Q: What does r2SCAN meta-GGA give for hexagonal Ba2AuCuAs2 (P-6m2) (external pressure of 8 GPa)?
A: The electronic density of states near the Fermi level (within about 0.2 eV) is 0.068 states/eV per atom.

Task: estimate the DFT-LDA result for tetragonal Ta2Ir2Zn (P4/mbm).
Answer: electronic density of states near the Fermi level (within about 0.2 eV) 0.526 states/eV per atom

Q: What does DFT (PBEsol) give for CsCdIrCl6 (P312)?
A: The E_form is -1.1 eV atom⁻¹.

Q: What does HSE06 hybrid DFT give for tetragonal HfCu2Zn (P4/mmm)?
A: The lowest Γ-point phonon frequency excluding acoustic modes (imaginary reported as negative) is 115.0 cm-1.

Q: What does MS1 give for C2H6I5SeTa (Cmc21)?
A: The computed Eg^dir is 1.379 eV.

Task: estimate the r2SCAN+D3(BJ) result for trigonal TiV3S2Se4Te2 (P3m1).
Answer: computed band gap Eg 0.0 eV

Task: estimate the vdW-DF3-opt2 result for hexagonal titanium(II) sulfide (TiS) (P-6m2) (external pressure of 4 GPa).
Answer: average volume per atom 14 Å³ per atom
In the lab, TiS (R-3m) at ambient pressure shows a volume of 14.86 Å³/atom (diffraction).

Q: What does HSE06 hybrid DFT give for Au2CdSnS4 (Pmn21)?
A: The computed Eg^dir is 1.831 eV.

Task: estimate the HSE06 hybrid DFT result for tetragonal AgCu (P4/mmm) (remark: doubtful).
Answer: average electron speed at the Fermi level 15.22 10⁵ m/s

Task: estimate the DFT (PBEsol) result for tetragonal FeCo2PtN (P4/mmm).
Answer: bulk modulus 260 GPa

Q: What does PET-OMat-S (machine-learned potential) give for tetragonal Ti8Ru3Ag (P4/mmm)?
A: The bulk modulus is 139 GPa.

Task: estimate the HSE06 hybrid DFT result for ZnZrPd2 (P63/mmc) (on the lattice of MgZrPd2).
Answer: c33 201.1 GPa, c44 20.72 GPa, Poisson's ratio (Voigt–Reuss–Hill average) 0.371, vL (polycrystal) 4.327 km/s, vt (polycrystal) 1.960 km/s and elastic-constant Debye temperature TD 251.9 K

Task: estimate the DFT (PBEsol) result for monoclinic BeZnSe2 (Pm) (remark: doubtful: it relaxed to a cell whose proportions differ from the given one's by over 8%).
Answer: configurational energy (Cm ordering taken as zero) 7.306 meV atom⁻¹

Task: estimate the r2SCAN meta-GGA result for orthorhombic Au2GeO3 (Imm2).
Answer: density 9.439 g/cm^3, average distance from each atom to its closest neighbor 1.889 angstrom, unit-cell edge length a 2.972 angstrom, lattice constant b 12.20 angstrom, unit-cell edge length c 4.995 angstrom and average of the 3 shortest interatomic distances from the Au site 2.347 angstrom

Q: What does r2SCAN meta-GGA give for cubic La2SbSe (Fd-3m)?
A: The density is 6.249 g/cm^3, the average distance from each atom to its closest neighbor is 3.146 angstrom and the unit-cell edge length a is 12.67 angstrom.

Q: What does optB86b-vdW give for hexagonal Cu2Ag (P63/mmc) (remark: doubtful: it includes the strain energy of another functional's geometry)?
A: The E_form is 0.2 eV atom⁻¹.

Q: What does PET-OMat-S (machine-learned potential) give for Hf2RhCu3Al2 (P3m1)?
A: The lowest Γ-point phonon frequency excluding acoustic modes (imaginary reported as negative) is 91.50 cm-1.

Q: What does r2SCAN meta-GGA give for ZnAl4As4S (R3m)?
A: The electron band mass is 0.34 m0.

Task: estimate the DFT (PBEsol) result for hexagonal Ti2Sn (P63/mmc) (remark: doubtful: the average over energy may be far from the value at the Fermi level itself, and can even change the other way).
Answer: electronic density of states near the Fermi level (within about 0.2 eV) 0.604 states/eV per atom

Q: What does r2SCAN meta-GGA give for Ru2Ir9Co (P4/mmm) (at 4.5 GPa)?
A: The average volume per atom is 14 Å³ per atom.

Q: What does rev-vdW-DF2 give for trigonal AuGaSSe (P3m1) (in the InGaSSe lattice)?
A: The computed band gap Eg is 0.0 eV.

Q: What does DFT (PBEsol) give for trigonal BeCdHgS3 (P3m1)?
A: The bulk modulus is 66 GPa.

Task: estimate the r2SCAN+D3(BJ) result for Xe (Fm-3m) (at 4 GPa).
Answer: c44 15.44 GPa and Poisson's ratio (Voigt–Reuss–Hill average) 0.308

Task: estimate the SevenNet-l3i5 (machine-learned potential) result for trigonal Al9Ga3N2 (P-3m1) (remark: without LO-TO splitting).
Answer: highest optical phonon frequency at Γ 892 cm-1